Simulation summary

formula	symmetry	measured	method	volume [Å³ per atom]
La$_2$BrCl$_2$	#12	-	HSEsol	31.5
BiCs$_4$Cl	#88	-	DFT (PBE)	62.7
KZn4P3	R-3m	volume 20.19 Å³/atom (200 K, diffraction)	LAK	20.6
SnMg$_3$Te$_4$	#164	-	DFT (r2SCAN)	28.1
Hg$_2$LaF$_7$	#44	-	DFT (r2SCAN)	13.7
MgPbO$_3$	#148	-	DFT (r2SCAN)	12.2
OsTaGe	#216	-	DFT (PBE)	18.4
OsN$_2$	#58	-	DFT (PBE)	9.2
Au$_2$Gd	#139	-	DFT (r2SCAN)	21.4
Fe$_3$Ba$_6$Ge$_5$Po$_5$	#166	-	DFT (r2SCAN)	33.7
Ni$_3$LuB$_2$	#191	-	DFT (r2SCAN)	10.7
BiAuCa	#186	BiAuCa (F-43m): volume 26.80 Å³/atom (diffraction)	DFT (r2SCAN)	26.2